DFT results

r2SCAN meta-GGA gives Ca2CdSb2 (calcium cadmium antimonide) (space group Cmc21) a ΔH_f of -0.96 eV/atom.
rev-vdW-DF2 gives Mg2HfSnO6 (magnesium hafnium tin oxide) (space group R3) a calculated largest spacing between adjacent energy levels near the Fermi level of 3.987 eV and a calculated ε(lowest unoccupied) − ε(highest occupied) of 3.987 eV.
r2SCAN meta-GGA predicts that W replacing Ti (WTi) in TiFe4Au intermetallic (space group F-43m) (1 out of 4) (remark: doubtful) has a D(E) averaged from about 0.4 eV below to about 0.4 eV above E_F of 0.709 states/eV per atom, a spin polarization near E_F of -41.15 %, a total spin moment m_s of the cell of 35.43 μB and a maximum spin magnetic moment on a single atom of 2.668 μB.
DFT-LDA gives a neutral Pb vacancy (site 2 of 2) in Pb4Cd2Se5Te (space group P-3m1) (36-atom cell, from the pure elements) (remark: doubtful: it includes the strain energy of another functional's geometry) a formation energy E_f of 2.10 eV.
SevenNet-0 (machine-learned potential) gives Cd replacing In (CdIn) in Rh7In intermetallic (space group Fm-3m) (1 out of 4) a ΔE_sub of 1.06 eV.
HSE06 hybrid DFT gives Ga replacing Ge (GaGe) (site 4 of 6) in Ge3Si (space group P21/m) (1 out of 24) (remark: doubtful: it includes the strain energy of another functional's geometry) a ΔE_sub of 0.47 eV.
r2SCAN meta-GGA gives chromium gallium carbide MAX phase a D(E) averaged from about 0.4 eV below to about 0.4 eV above E_F of 0.820 states/eV per atom.
TM predicts that Ti5NbAl6 intermetallic (space group Immm) (remark: doubtful: it includes the strain energy of another functional's geometry) has a ΔH_f of -0.42 eV/atom.
r2SCAN meta-GGA gives the (110) face of Pd8Sn intermetallic (space group I4/mmm) (film thickness 11.7 Å) a D(E) averaged from about 0.2 eV below to about 0.2 eV above E_F of 1.026 states/eV per atom.
DFT (PBEsol) predicts that Au replacing Ge (AuGe) in spinel magnesium orthogermanate (1 out of 8) has a total spin moment m_s of the cell of 3 μB and a maximum spin magnetic moment on a single atom of 0.937 μB.
mBEEF gives Nb substituting for La in La2BiO2 (space group I4/mmm) (1 in 10) (remark: doubtful: it includes the strain energy of another functional's geometry) a ΔE_sub of 4.62 eV.
DFT (PBEsol) predicts that the (110) face of Pd2AuCu3 intermetallic (space group P4/mmm) (film thickness 8.6 Å) has a D(E) averaged from about 0.2 eV below to about 0.2 eV above E_F of 0.322 states/eV per atom.
TM predicts that IrRh2Zn intermetallic (space group I-4m2) has a D(E) averaged from about 0.2 eV below to about 0.2 eV above E_F of 0.680 states/eV per atom and a mean carrier speed at the Fermi energy of 3.615 10⁵ m/s.
MACE-MPA-0 (machine-learned potential) predicts that Nb replacing Hf (NbHf) in ScHfPt4Al2 intermetallic (space group P-6m2) (1 out of 4) has a ΔE_sub of 1.05 eV.
HSE06 hybrid DFT predicts that Si replacing Sb (SiSb) in AuSrSbTe3 (space group P21/m) (1 out of 4) has a calculated largest spacing between adjacent energy levels near the Fermi level of 0.939 eV and a calculated ε(lowest unoccupied) − ε(highest occupied) of 0.000 eV.
TM gives Cl replacing S (ClS) in InHS (space group P-1) (1 out of 8) a calculated largest spacing between adjacent energy levels near the Fermi level of 1.306 eV and a calculated ε(lowest unoccupied) − ε(highest occupied) of 0.000 eV.
r²SCAN+SOC gives Ge replacing Al (GeAl) in HfPdAgAl intermetallic (space group F-43m) (1 out of 8) (remark: doubtful: it includes the strain energy of another functional's geometry) a ΔE_sub of 0.80 eV.
HSE03+SOC predicts that a 2D slab of ReWSSe3 (space group Pmn21) (1L nanosheet) (remark: doubtful: the cells may differ in a second way, such as a distortion that only some of them made, so their differences needn't come from the stated change) has a D(E) averaged from about 0.2 eV below to about 0.2 eV above E_F of 0.397 states/eV per atom.
DFT-LDA predicts that Mg replacing Ti (MgTi) in TiSi2 (titanium disilicide) (space group P3212) (1 out of 9) has a D(E) averaged from about 0.4 eV below to about 0.4 eV above E_F of 0.413 states/eV per atom.
DFT (PBEsol) predicts that CoVO4 (cobalt vanadium oxide) (space group C2/m) has a V/N of 10.4 A^3/atom.
MS-PBEl predicts that a sheet of WMoS4 (space group Pc) (2 layers) has a calculated band gap of 1.56 eV. Measurements on WMoS4 (alloy, P63/mmc) find an optical gap of 1.87 eV (1 layer, reflectance contrast at room temperature).
r²SCAN+D4 predicts that the (100) face of BaAl2S4 (barium thioaluminate) (space group I422) (film thickness 7.7 Å) has a surface energy σ of 0.34 J m⁻².
r2SCAN meta-GGA gives InPd7Sb2As2 (space group C2/m) a unit-cell parameter a of 5.525 Å, a b of 5.526 Å and a unit cell dimension c of 15.46 Å.
MACE-MPA-0 (machine-learned potential) gives Sc4ZrPd5 (space group P4/mmm) a ΔH_f of -0.83 eV/atom.
r2SCAN meta-GGA predicts that V6Ti2C4AsP3 (space group Cm) (remark: doubtful: the average over energy may be far from the value at the Fermi level itself, and can even change the other way) has a D(E) averaged from about 0.4 eV below to about 0.4 eV above E_F of 0.389 states/eV per atom.
r2SCAN meta-GGA predicts that N substituting for O in LaNbPO (space group P4/nmm) (1 in 8) has a D(E) averaged from about 0.4 eV below to about 0.4 eV above E_F of 0.379 states/eV per atom.
TASK gives the (001) face of VW2Si6 (vanadium tungsten silicide) (space group C222) (film thickness 6.4 Å) a D(E) averaged from about 0.2 eV below to about 0.2 eV above E_F of 0.398 states/eV per atom.
vdW-DF3-opt2 predicts that the (110) face of K3Sb2 (potassium antimonide) (space group C2/c) (film thickness 6.4 Å) (remark: doubtful: it includes the strain energy of another functional's geometry) has a surface energy σ of 0.23 J m⁻².
r2SCAN meta-GGA predicts that Cd8PS5Te2 (space group P1) (near configuration) has a pair interaction energy E_int (negative values indicate attraction) of -0.265 eV.
HISS gives the (101) surface of La2Rh2Pd (space group P4/mbm) (12.0 Å film) a calculated band gap of 0.00 eV.
r2SCAN meta-GGA gives Y2TiInN (space group P4/mmm) a unit-cell parameter a of 4.920 Å and a unit cell dimension c of 4.144 Å.
DD-RSH-CAM predicts that a neutral Ga vacancy (VGa) (site 3 of 3) in Al3Ga3P4As2 (space group Cm) (calculated in a cell of 36 atoms) (remark: doubtful: the moment doesn't fit the electron count, so bands are partly filled on this k-mesh) has a calculated largest spacing between adjacent energy levels near the Fermi level of 1.391 eV, a calculated ε(lowest unoccupied) − ε(highest occupied) of 0.000 eV, a total spin moment m_s of the cell of 1.5 μB and a maximum spin magnetic moment on a single atom of 0.306 μB.